At the DFT (PBE) level, tetragonal YNi₄As₂ (P4₂/mnm, tetragonal) shows a mean atomic volume of 14.1 Å^3/atom.
According to PET-OMat-S (machine-learned potential), CuAlCr4S8 (F-43m) (at 12 GPa) has a mean atomic volume of 15.8 Å^3/atom.
According to PBE+D3(BJ), chalcopyrite cadmium germanium arsenide has a mean atomic volume of 25.5 Å^3/atom.
At the PBEsol+D3 level, hexagonal ordered CdS₀.₅Se₀.₅ (P6̄m2, hexagonal) (biaxial ε∥ = +2.4%, (0001) plane) shows a mean atomic volume of 21.3 Å^3/atom.
At the PBE+D3 level, PbBi5 (P-62m) (at 3 GPa) shows a mean atomic volume of 29.8 Å^3/atom.
At the DFT (r2SCAN) level, tetragonal CsSnIBr₂ (P4/mmm, tetragonal) (uniaxial strain ε = +2% along [110]) shows a mean atomic volume of 43.1 Å^3/atom.
At the DFT (PBEsol) level, monoclinic Ni₃Cu₅ (Cm, monoclinic) (biaxial ε∥ = +2.25%, (001) plane) shows a mean atomic volume of 11.2 Å^3/atom.
According to Stillinger-Weber (force field), tetragonal ordered Zn₀.₅Hg₀.₅S (P4̄m2, tetragonal) (uniaxial strain ε = +0.75% along [100]) has a mean atomic volume of 22.4 Å^3/atom.
At the MACE-MPA-0 (machine-learned potential) level, triclinic YLaSiGeO₇ (P1, triclinic) (biaxial ε∥ = +2.4%, (010) plane) shows a mean atomic volume of 15.0 Å^3/atom.
According to PET-OMat-S (machine-learned potential), orthorhombic ordered In₀.₈Ga₀.₂P (Imm2, orthorhombic) (uniaxial strain ε = -1.5% along [001]) has a mean atomic volume of 25.1 Å^3/atom.
At the DFT (PBE) level, trigonal La₃LuO₆ (P3m1, trigonal) shows a mean atomic volume of 15.6 Å^3/atom.
At the DFT (r2SCAN) level, Heusler LiAg₂In (uniaxial strain ε = +1% along [111]) shows a mean atomic volume of 17.8 Å^3/atom. Experimentally, unstrained LiAg2In (Fm-3m) has a volume of 17.72 Å³/atom (diffraction).
At the revPBE level, rhombohedral InGaNAs (R3m, rhombohedral) (biaxial ε∥ = +2%, (112̄0) plane) shows a mean atomic volume of 20.5 Å^3/atom.
According to PET-OMat-S (machine-learned potential), rhombohedral Hf₆ZrC₄N₃ (R3m, rhombohedral) has a mean atomic volume of 12.2 Å^3/atom.
At the EAM (force field) level, orthorhombic ordered W₀.₆Mo₀.₄ (Fmmm, orthorhombic) (biaxial ε∥ = -2.4%, (100) plane) shows a mean atomic volume of 15.4 Å^3/atom.
At the DFT (PBE) level, orthorhombic TiTaAl₂ (Pmmm, orthorhombic) (P = 3 GPa) shows a mean atomic volume of 16.2 Å^3/atom.
According to DFT (r2SCAN), monoclinic ordered Sn₀.₁₂₅Si₀.₃₇₅Ge₀.₅ (Cm, monoclinic) (biaxial ε∥ = +1.5%, (100) plane) has a mean atomic volume of 23.7 Å^3/atom.
At the EAM (force field) level, C14 Laves phase TiFe₂ (P6₃/mmc, hexagonal) shows a mean atomic volume of 13.3 Å^3/atom. In experiments on it, the volume is 13.00 Å³/atom (diffraction).
According to PET-OMat-S (machine-learned potential), orthorhombic CuCoPtNi (Pmmm, orthorhombic) has a mean atomic volume of 12.4 Å^3/atom.
According to RPBE, B3 zinc(II) oxide (biaxial ε∥ = +1%, (111) plane) has a mean atomic volume of 13.0 Å^3/atom. When unstrained ZnO (P63mc) is measured, the volume is 11.80 Å³/atom (diffraction).
At the SCAN level, hcp Zn (P63/mmc) (at 5 GPa) shows a mean atomic volume of 13.5 Å^3/atom. Experimentally, Zn (P63/mmc) at ambient pressure has a volume of 15.21 Å³/atom (diffraction).
At the PET-MAD-S 1.6 (machine-learned potential) level, orthorhombic ordered Ta₁.₅Nb₀.₅O₅ (Amm2, orthorhombic) (P = 4.5 GPa) shows a mean atomic volume of 16.3 Å^3/atom.
According to DFT (PBEsol), orthorhombic SnSi₅Ge₆ (Pmm2, orthorhombic) has a mean atomic volume of 22.3 Å^3/atom.
According to GFN1-xTB (tight binding), W6ZnSiSe6 (P-6) (at 6 GPa) has a mean atomic volume of 17.9 Å^3/atom.
According to SevenNet-l3i5 (machine-learned potential), HfZrCrN3 (Imm2) (at 6 GPa) has a mean atomic volume of 10.8 Å^3/atom.
At the DFT (LDA) level, hexagonal MoSSe (P6̄m2, hexagonal) (biaxial ε∥ = +3%, (0001) plane) shows a mean atomic volume of 18.9 Å^3/atom.
According to MEAM (force field), orthorhombic MnFe₂Ni₉ (Cmmm, orthorhombic) (biaxial ε∥ = +3%, (100) plane) has a mean atomic volume of 11.7 Å^3/atom.
At the PET-MAD-S 1.6 (machine-learned potential) level, layered lithium niobite (biaxial ε∥ = -2%, (112̄0) plane) shows a mean atomic volume of 9.3 Å^3/atom. As measured, unstrained LiNbO2 (P63/mmc) has a volume of 9.66 Å³/atom (diffraction).
At the DFT (PBE) level, orthorhombic ordered W₀.₅Mo₀.₅ (Cmmm, orthorhombic) shows a mean atomic volume of 15.9 Å^3/atom.
According to DFT (r2SCAN), InB2AlP4 (Amm2) has a mean atomic volume of 16.9 Å^3/atom.
According to DFT (PBEsol), tetragonal ZrTi₂N₃ (I4/mmm, tetragonal) has a mean atomic volume of 10.3 Å^3/atom.
At the DFT (PBEsol) level, chalcopyrite zinc tin phosphide (I4̄2d, tetragonal) shows a mean atomic volume of 22.3 Å^3/atom.